DFT results

r2SCAN meta-GGA run on Zr3Rh2 in P4/mmm finished: permittivity at 633 nm (ε1) = -7.4, permittivity at 633 nm (ε2) = 16
r2SCAN+U run on KCoS2O8 in P-1 finished: electron density of states mass = 21 m_e, effective density of conduction states at 300 K = 2.4e+21 per cm³, distance to the next conduction band of its spin = 0.17 eV, hole mass = 6.2 m_e, hole density of states mass = 9.3 m_e, effective density of valence states at 300 K = 7.1e+20 per cm³
r2SCAN meta-GGA run on AlNaFr2F6 in R-3m finished: energy above hull = 0.0 meV/atom, density = 5.92 g/cm³, formation energy with spin-orbit coupling = -3.394 eV/atom
r2SCAN+rVV10 run on RuCa3 in Cmcm finished: permittivity at 633 nm (ε1) = -6.5, permittivity at 633 nm (ε2) = 15
r2SCAN+rVV10 run on HgAs2 in C2/m finished: states at the Fermi level = 0.11 per eV per atom
r2SCAN meta-GGA run on Sn6Fe4Y in I-42m finished: magnetic moment = 0.84 μB per atom
r2SCAN meta-GGA run on Pt2Pd8Fe in C2/m finished: mean Bader charge (Fe) = 0.89 e, mean Bader charge (Pd) = -0.06 e, mean Bader charge (Pt) = -0.19 e
r2SCAN meta-GGA run on Fe3Ir3Si2 in R3m finished: formation energy = -0.37 eV per atom
r2SCAN meta-GGA run on Al2Pt3Zr in P6_3/mmc finished: calculated band gap with spin-orbit coupling = 0.00 eV
r2SCAN+rVV10 run on C5H9N2O8Y in C2221 finished: hole mass (along c) = 2.9 m_e, hole mass (along b) = 23 m_e, hole mass (along a) = 24 m_e
r2SCAN meta-GGA run on Zn2Au in Cmcm finished: permittivity at 633 nm (ε1) = -13, permittivity at 633 nm (ε2) = 19
HSE06 hybrid DFT run on RuSi4P4 in P1 finished: calculated least direct gap = 2.43 eV, calculated band gap with spin-orbit coupling = 2.21 eV; vs measured: band gap = 1.9 eV (powder, diffuse reflectance)
r2SCAN+U run on PuNiNa2O6 in P2_1/c finished: site moments (Ni) = 1.04 μB, site moments (Pu) = 1.33 μB
r2SCAN+rVV10 run on BiCa4SbN in I4mm finished: colour CIELAB (L*) = 48, colour CIELAB (a*) = -4, colour CIELAB (b*) = -17, colour CIELAB (C*) = 17
r2SCAN meta-GGA run on Sc6Ga2Al in P-62m finished: magnetisation = 0.20 T, spin polarisation at Fermi level = 26 %
r2SCAN meta-GGA run on Fe12N5 in P-31m finished: mean Bader basin volume (Fe) = 10.7 Å³, mean Bader basin volume (N) = 9.2 Å³